[HSE06 hybrid DFT] Lu4C3 [I-43d]: bulk modulus B0 = 98 GPa
[SevenNet-l3i5 (machine-learned potential)] Y2Sc3InN6 [P2/m], O substituting for N (next to 4 Sc and 2 Y), 1 in 12: substitution energy E_sub = -3.0 eV
[r2SCAN meta-GGA] ZrFe6Ge6 [P6/mmm] (remark: not the ground state): near-Fermi-level density of states (DOS, window half-width ≈ 0.4 eV) = 0.476 states/eV per atom, spin polarization near EF = -16.64 %, largest atomic spin magnetic moment = 2.570 μ_B; vs measured: ordered moment 1.96 μB (for Fe, 2 K, powder neutron diffraction)
[DFT-LDA] Pd2NiSi4 [C2/m, #12] (remark: doubtful: it includes the strain energy of another functional's geometry): mixing energy relative to Pd3Si4 and Ni3Si4 in the C2/m structure = 2.589 meV/atom